Calculated properties

crystal; theory; atomic volume [A^3/atom]; expt.
B8 AlAs; DFT-PBEsol; 18.1; AlAs (F-43m): volume 22.67 Å³/atom (diffraction)